At the DFT-LDA level, YSiGeNbS₈ (I-4m2, #119) (biaxially strained by -1% in the (001) plane) shows a mean atomic volume of 21 Å³/atom.

According to GGA-PBEsol, delta-Ni₂Si has a mean atomic volume of 11 Å³/atom. As measured, it has a volume of 10.92 Å³/atom (diffraction).

According to rigid-ion Morse (force field), ordered ZnSn₀.₅Si₀.₅O₃ (R3, #146) (biaxially strained by -1.2% in the (0001) plane) has a mean atomic volume of 10 Å³/atom.

At the PET-OMat-S (machine-learned potential) level, AgGaO₂ (I-42d, #122) shows a mean atomic volume of 14 Å³/atom. Experiment gives AgGaO2 (Pna21) a volume of 13.59 Å³/atom (293 K, diffraction).

At the PET-OMAD-S (machine-learned potential) level, Ba₂LaTaO₆ (R-3, #148) (-2.25% strain applied along the [0001] axis) shows a mean atomic volume of 16 Å³/atom.

At the GGA-PBE level, wurtzite CdTe (P63mc) shows a mean atomic volume of 36 Å³/atom. Measurements on CdTe (F-43m) find a volume of 34.01 Å³/atom (diffraction).

At the r2SCAN meta-GGA level, TiW (Pm-3m, #221) shows a mean atomic volume of 16 Å³/atom.

According to PBE+U, Sr₅Mn₂CrO₁₀ (I4/mmm, #139) has a mean atomic volume of 14 Å³/atom.